* Ag3O4 in P21/c, (010) surface, 13.8 Å film: MACE-MPA-0 (machine-learned potential) surface energy γ 0.7 J/m²
* Rb2HgO2 in Fmmm: HSE06@PBE calculated band gap Eg 3.7 eV
* V2MoRu in Fm-3m: WC electronic density of states near the Fermi level (within about 0.4 eV) 0.660 states/eV per atom
* Ti2AgAl5 in P2, substitutional tungsten on the titanium site (site 2 of 2), W doping level: 12.5%: DFT (PBEsol) cell parameter a 4.880 Å, cell parameter along the b axis 5.578 Å, c 4.960 Å, doped-site bond distance d_avg, averaged over the 12 nearest neighbours 2.798 Å, relative variation of the volume per atom -0.548 %
* W2Se3Te in Cm, neutral W-on-Te antisite, 24-atom cell: r2SCAN+rVV10 (remark: doubtful: the moment doesn't fit the electron count, so bands are partly filled on this k-mesh) net spin magnetic moment per cell 0.508 μB, largest local spin magnetic moment μ_spin 0.191 μB
* L11 PtCu, (11-20) facet, thickness t = 9.6 Å: DFT (r2SCAN) electronic density of states near the Fermi level (within about 0.2 eV) 0.518 states/eV per atom
* Zr2Al in I4/mcm, neutral aluminum monovacancy, in-plane strain: -0.8% biaxial, plane: (001), cell size: 24 atoms, μ_Zr at the Zr-rich limit: PET-OMAD-S (machine-learned potential) energy of formation 1.2 eV
* hcp Zn in P63/mmc, (0001) facet, thickness t = 10.2 Å: DFT-LDA electron work function 4.5 eV [experiment: work function = 4.4 eV (single crystal, (0001) face, photoemission)]
* Al3InO6 in Cm: DFT (PBE) hole conductivity effective mass (directional harmonic mean) 3.089 m0, enthalpy of mixing ΔH_mix from the C2/m end members In2O3 and Al2O3 38.40 meV atom⁻¹
* M'-LuTaO4 in P2/c, (010) surface, 5.4 Å film: DFT (PBE) calculated direct band gap 4.702 eV
* MnPS3 in C2/m, free-standing 2D crystal, 2L: optB88-vdW (remark: not the ground state) net magnetization 1.0 Bohr magnetons per atom
* PtTe in R-3m: DFT (PBE) electronic density of states near the Fermi level (within about 0.4 eV) 0.450 states/eV per atom
* B2 RbCl, (110) facet, thickness t = 13.7 Å: HSE06@PBE ionisation energy 6.5 eV
* Ta2O5 in Pbam, neutral copper at an interstitial site, oxygen-rich, 28 atoms/cell: DFT (PBEsol) energy of formation 2.3 eV
* WRuO4 in Cmmm, (100) facet, thickness t = 13.5 Å: DFT (PBEsol) electronic density of states near the Fermi level (within about 0.2 eV) 0.570 states/eV per atom
* HfZrNi2Sn2 in R3m, (11-20) facet, thickness t = 4.2 Å: DFT-LDA calculated direct band gap 0.372 eV